| compound | space group | case | functional | volume [Å³ per atom] | experiment |
|---|---|---|---|---|---|
| Mg2CdZn3Te6 | P3m1 | +0.8% biaxial strain in the (0001) plane | DFT (LDA) | 31 | - |
| B1 PbS | - | under uniaxial strain of -0.5% in the [110] direction | r²SCAN+SOC | 26 | unstrained PbS (Fm-3m): volume 25.86 Å³/atom (120 K, diffraction) |
| Ba₂CuNiO₄ | C2/m, monoclinic | - | r²SCAN+rVV10 | 16 | - |
| CaPtAl3 | I4mm | - | PET-OMAD-S (machine-learned potential) | 19 | - |
| TaNbGe | I4mm, tetragonal | - | PET-OMat-S (machine-learned potential) | 17 | - |
| Pd₂AgZn₆ | P6̄2m, hexagonal | - | rev-vdW-DF2 | 15 | - |
| CaPt₆B₂ | P6/mmm, hexagonal | - | DFT-r2SCAN | 16 | - |
| CsY₂TlSe₄ | P6̄m2, hexagonal | under uniaxial strain of +1% in the [0001] direction | DFT-r2SCAN | 31 | - |
| YSbOS₂ | P4/nmm, tetragonal | - | rVV10 | 21 | - |
| Hf3ZrCN3 | Pmmm | - | r²SCAN+SOC | 12 | - |
| Ta3W5 | Im-3m | - | PET-OMAD-S (machine-learned potential) | 16 | - |
| ordered Si₀.₅Sn₀.₅ | Pmma, orthorhombic | +1.2% (001) biaxial strain | DFT-HSE06 | 27 | - |